Calculated properties

crystal, space group, system, functional, result, measured
orthorhombic CdPb4S5, Immm, -, r²SCAN, ρ_calc 7.203 g/cm^3; mean nearest-neighbor separation 2.852 angstrom; cell length a 4.116 angstrom; unit-cell edge length b 5.928 angstrom; lattice parameter c 20.81 angstrom; average nearest-neighbor distance at the 6-coordinate Cd site 2.819 angstrom, -
cubic indium mononitride, F-43m, ε_biax = -0.8% in the (001) plane, PET-OMat-S+D3(BJ) (machine-learned potential), average volume per atom 15.7 Å^3/atom, unstrained InN (P63mc): volume 15.39 Å³/atom (diffraction)
tetragonal BaSr2In, I4/mmm, -, HSE06, bulk modulus 16 GPa, -
orthorhombic ZrAl, Pnma, -, r²SCAN, bulk resistivity at room temperature 60.2 μΩ-cm, ZrAl (Cmcm): resistivity 105 μΩ cm (293 K)
TaTiNb4Si4, P4/m, -, r²SCAN, ρ_calc 7.562 g/cm^3; mean nearest-neighbor separation 2.521 angstrom; cell length a 6.686 angstrom; lattice parameter c 3.501 angstrom; average distance from Ti to its 4 nearest neighbors 2.612 angstrom; average distance from Ta to its 4 nearest neighbors 2.654 angstrom, -
monoclinic BiInSb2S6, Cm, at 4 GPa, r²SCAN+D3(BJ), distance from S to its farthest first-shell neighbor 3.045 angstrom; ΔV/V_0 -8.532 %, -
monoclinic Na2HOBr, P2_1/m, -, r²SCAN, static dielectric constant 6.5, -
monoclinic Pb3Se4, C2/m, at the lattice parameters of Sn3Se4, PBEsol, lowest Γ-point phonon frequency excluding acoustic modes (imaginary reported as negative) 41.50 cm-1, -